crystal  space group  system  method  atomic volume [Å3/atom]  measured
cubic gallium(III) phosphide  -  at 1 gigapascals  GFN1-xTB (tight binding)  22.2  GaP (F-43m) at ambient pressure: volume = 20.24 Å³/atom (diffraction)
NaSbN₂  R-3m, No. 166  -  r2SCAN  12.4  -
B₂AsN  P-4m2, No. 115  -  PET-MAD-S 1.6 (machine-learned potential)  9.6  -
LaAuGe  P63mc  at 2 GPa  r2SCAN  23.4  LaAuGe (P63mc) at ambient pressure: volume = 23.45 Å³/atom (diffraction)